Compound	Symmetry	Theory	Volume [Å3/atom]	expt.
Mo5RbO8	C2/m	r²SCAN+U	14	-
Al2SrSi3S10	P4/mcc	r²SCAN+rVV10	25	-
InCuSe2	Pbam	r²SCAN+rVV10	24	InCuSe2 (I-42d): volume 24.24 Å³/atom (diffraction)
Hf3Te2	I4/mmm	r²SCAN	26	-
Sc2Hf2CN3	R-3m	r²SCAN	12	-
OsW3C2	P-6m2	r²SCAN	12	-
Sc6VO12	R-3	r²SCAN	11	-
Mg2P2Se6	R-3	HSEsol	24	volume 23.91 Å³/atom (diffraction)
ScAsO3	R-3	r²SCAN	15	-
Zr4BC	Imma	r²SCAN	18	-
Ta9Zr4C11	P-3m1	r²SCAN	12	-
HgCu2SiSeS3	Cm	r²SCAN	20	-